Computed values

An isolated sheet of Nb2MoReSeS7 (+3% biaxial strain in its plane) was studied in PBEsol, where its electronic density of states near the Fermi level (within about 0.2 eV) equals 0.233 states/eV per atom, its strain energy equals 24.31 meV/atom and its mean in-plane stress (σxx + σyy)/2 (negative in compression) equals 4.166 N/m. PdCuAl2 (space group P-3m1) was studied in PBEsol, where its formation energy per atom equals -0.3 eV per atom. Within HSE06, ScHf2TaO8 (space group I-4) (+2% biaxial strain in the (001) plane) is found to have a calculated band gap of 5.2 eV. Cd4SiS6 (space group Cc) was studied in SevenNet-l3i5 (machine-learned potential), where its formation energy per atom equals -0.7 eV per atom. Y3GeN3O2 (space group Fmm2) (+1.5% biaxial strain in the (001) plane) was studied in CHGNet 0.3.0 (machine-learned potential), where its atomic volume equals 13 Å³/atom. Within PW91, cubic perovskite SrNbO3 (space group Pm-3m) is found to have an electronic density of states near the Fermi level (within about 0.2 eV) of 0.238 states/eV per atom. Within LDA, Na2H2OTe (space group Pm) is found to have a formation energy per atom of -1.0 eV per atom. Within PBE+U, AgMnP2O7 (space group P2_1) is found to have a maximum local spin moment of 3.950 μ_B. rhombohedral potassium metaniobate (space group R3m) was studied in HSE06@PBE, where its calculated band gap equals 4.0 eV. Within LDA, WTiCSi (space group R3m) is found to have an electronic density of states near the Fermi level (within about 0.2 eV) of 0.722 states/eV per atom and an average band velocity magnitude at EF of 3.778 10⁵ m/s. Ni2CuSn (space group P3m1) (-4.5% biaxial strain in the (0001) plane) was studied in PBE, where its atomic volume equals 13 Å³/atom. Experimentally, unstrained Ni2CuSn (Fm-3m) has a volume of 13.05 Å³/atom (diffraction). Within MACE-MPA-0 (machine-learned potential), alpha-copper indium selenide (+2.25% uniaxial strain along [110]) is found to have a strain energy of 2.026 meV/atom and a uniaxial normal stress (compression negative) of 1.132 GPa. boron nitride (BN) (space group P6_3/mmc) (-0.5% biaxial strain in the (0001) plane) was studied in rVV10 (remark: doubtful), where its length of lattice vector c equals 6.685 angstrom. Experimentally, unstrained BN (hexagonal, graphite-like (B12), P63/mmc) has a = 2.51, c = 6.69 Å. InBSb2 (space group R3m) (at 2 GPa) was studied in PBEsol, where its average band velocity magnitude at EF equals 7.511 10⁵ m/s. tungsten(IV) sulfide (WS2) (space group Pa-3) was studied in LDA, where its atomic volume equals 16 Å³/atom. As measured, WS2 (R3m) has a volume of 17.74 Å³/atom (diffraction). W2Fe4ZnSn (space group R-3m) (spins ferromagnetic) was studied in r²SCAN, where its electronic density of states near the Fermi level (within about 0.4 eV) equals 0.802 states/eV per atom, its spin polarisation in the vicinity of the Fermi level equals -43.82 % and its maximum local spin moment equals 2.143 μ_B. HgS (space group P63mc) (started as P63mc (form 1)) was studied in LDA, where its calculated band gap equals 0.0 eV. Experiment gives HgS (α (cinnabar, hexagonal), P3121) a band gap of 2.0 eV. AlBN2 (space group R3m) (-1% biaxial strain in the (0001) plane) was studied in GW (G0W0@PBE), where its calculated band gap equals 4.6 eV. Within r²SCAN, Al3PAsSb (space group Imm2) is found to have an atomic volume of 24 Å³/atom. Within MACE-MPA-0 (machine-learned potential), an isolated sheet of InBiPI is found to have an average in-plane Young's modulus Y2D of 21.74 N/m. Within PET-MAD-S 1.6 (machine-learned potential), PbSi5C6 (space group P3m1) is found to have a formation energy per atom of 0.1 eV per atom. Within PET-OMAD-S (machine-learned potential), W2MoO9 (space group Cmmm) (-2.25% uniaxial strain along [010], other dimensions held) is found to have a strain energy of 8.851 meV/atom and a uniaxial normal stress (compression negative) of -8.469 GPa. Within PBEsol+U, nickel tantalate (NiTa2O6) (space group P4_2/mnm) (spins alternating (001) planes) is found to have an atomic volume of 11 Å³/atom. In experiments on NiTa2O6 (P42/mnm), the volume is 11.33 Å³/atom (diffraction). HgZnSiTe4 (space group I-4) was studied in PBE, where its atomic volume equals 33 Å³/atom. Within PBE, hafnium titanate (HfTiO4) (space group R-3m) is found to have a formation energy per atom of -3.3 eV per atom. Measurements on HfTiO4 (orthorhombic alpha-PbO2 type, disordered, Pbcn) find a formation enthalpy of -2034 kJ/mol (powder, 298 K, oxide-melt solution calorimetry with tabulated oxide enthalpies). niobium monophosphide (NbP) (space group I4_1md) was studied in r²SCAN, where its unit cell dimension a equals 3.337 angstrom, its length of lattice vector c equals 11.45 angstrom, its calculated density equals 6.454 g/cm^3 and its ⟨dNN⟩ equals 2.538 angstrom. Measurements on it find a = 3.34, c = 11.408 Å (β) and a density of 6.5 g/cm³ (tetragonal, 298 K). MnFe2Co (space group R-3m) (-2% uniaxial strain along [11-20]) was studied in MACE-MPA-0 (machine-learned potential), where its atomic volume equals 11 Å³/atom. Cd3SeTe2 (space group P3m1) (P3m1 order with 33% unlike pairs) was studied in PBEsol, where its unit cell dimension a equals 4.480 angstrom, its length of lattice vector c equals 22.00 angstrom, its calculated density equals 5.832 g/cm^3 and its ⟨dNN⟩ equals 2.715 angstrom. Within HSE06@PBE, Al4MgZnO8 (space group F-43m) (-2% biaxial strain in the (111) plane) is found to have a calculated band gap of 6.3 eV. B2 titanium nickelide (space group Pm-3m) was studied in revPBE, where its electronic density of states near the Fermi level (within about 0.2 eV) equals 1.426 states/eV per atom. CsLiH4SO5 (space group Cm) (-3% biaxial strain in the (001) plane) was studied in HSE06@PBE, where its calculated band gap equals 6.0 eV. Within AM05, Ti2SiGe (space group Pmmm) is found to have an electronic density of states near the Fermi level (within about 0.2 eV) of 0.591 states/eV per atom.